DFT results

DFT (r2SCAN) run on η-MgZn2 in P63/mmc finished: shear modulus μ = 42 GPa, elastic modulus (E) = 107 GPa [measured: shear modulus = 32.6 GPa (single crystal, Hill average of measured single-crystal elastic constants), Young's modulus = 68.65 GPa (hexagonal Laves, polycrystal)]
r2SCAN+rVV10 run on Sm4(HO2)(SeO4)4(OH)3·4H2O in P1, No. 1 finished: shear modulus μ = 27 GPa, elastic modulus (E) = 69 GPa
DFT (r2SCAN) run on Li8Hf3TiN8 in P-1, No. 2 finished: shear modulus μ = 122 GPa, elastic modulus (E) = 279 GPa
r2SCAN+rVV10 run on Cs2PdAu2 in Immm finished: shear modulus μ = 17 GPa, elastic modulus (E) = 46 GPa
DFT (r2SCAN) run on ZnGeBr6 in C2/c, No. 15 finished: shear modulus μ = 2 GPa, elastic modulus (E) = 5 GPa
DFT (r2SCAN) run on Pt3Ga2Si4 in C2/m, No. 12 finished: shear modulus μ = 35 GPa, elastic modulus (E) = 98 GPa
r2SCAN+rVV10 run on Mg2SnP2Te in I-4m2, No. 119 finished: shear modulus μ = 20 GPa, elastic modulus (E) = 53 GPa
DFT (r2SCAN) run on Cs3SnF5 in Ibam, No. 72 finished: shear modulus μ = 8 GPa, elastic modulus (E) = 19 GPa
r2SCAN+rVV10 run on Ba3ScRuAsO4 in P4/nmm, No. 129 finished: shear modulus μ = 47 GPa, elastic modulus (E) = 120 GPa
DFT (r2SCAN) run on CrB-type HfAl finished: shear modulus μ = 81 GPa, elastic modulus (E) = 201 GPa
r2SCAN+U run on GdYBi22Cu8O48 in P1 finished: shear modulus μ = 31 GPa, elastic modulus (E) = 79 GPa
DFT (r2SCAN) run on Zr6PtCd in Pm-3, No. 200 finished: shear modulus μ = 35 GPa, elastic modulus (E) = 96 GPa